| compound | space group | system | theory | result | lab value |
|---|---|---|---|---|---|
| inverse perovskite Er3InN(100) slab | - | - | DFT-r2SCAN | γ_surf 1.2 J m⁻² | - |
| BaMg2Bi2 | P-3m1 | - | DFT-r2SCAN | average volume per atom 34 A^3/atom | volume 33.63 Å³/atom (diffraction) |
| olivine-type LiScSiO4 | - | - | r²SCAN+rVV10 | D_calc 3.23 g/cm³; energy relative to competing phases -16 meV per atom; atomisation energy per atom 6.40 eV per atom | - |
| Gd2Ni7 | R-3m, No. 166 | - | DFT-r2SCAN | D_calc 9.59 g/cm³; energy relative to competing phases -2 meV per atom; atomisation energy per atom 4.82 eV per atom; density of states at the Fermi energy 0.78 per eV per atom | - |
| Li5Ti7O16 | Pnnm, No. 58 | - | DFT-r2SCAN | largest atom-resolved magnetic moment 0.31 μ_B; μ0M 0.00 T; E(lowest non-FM order) − E(FM) -9 meV per magnetic atom | - |
| TaSbO4(010) slab | Pnna, No. 52 | - | DFT-r2SCAN | γ_surf 0.5 J m⁻² | - |
| MgGa2SiN4 | I-42m | - | r²SCAN+rVV10 | formation energy from the elements -1.0 eV per atom | - |
| Ag2InGaSe4 | I-4 | (121) surface | r²SCAN+rVV10 | γ_surf 0.6 J m⁻² | - |
| Rb2HgCl2F2 | I4/mmm, No. 139 | - | DFT-r2SCAN | CB to CB+1 separation ΔE at the CBM k-point 3.99 eV; minimum splitting between the top two valence bands near the VBM 0.27 eV; minimum eigenvalue of the hole effective-mass tensor 1.96 mₑ; absolute VBM offset between spin channels 0.00 eV; splitting between the top two valence bands at the VBM 0.27 eV | - |
| MnNi4Ga3 | P4/mmm, No. 123 | - | DFT-r2SCAN | formation energy from the elements -0.4 eV per atom | - |
| Sc6Te2Se | Pnma | - | r²SCAN+rVV10 | magnetization M 0.0 μB per atom | - |
| Zr6NiSb2 | P-62m | (11-21) surface, no spin | DFT-r2SCAN | γ_surf 1.6 J m⁻² | - |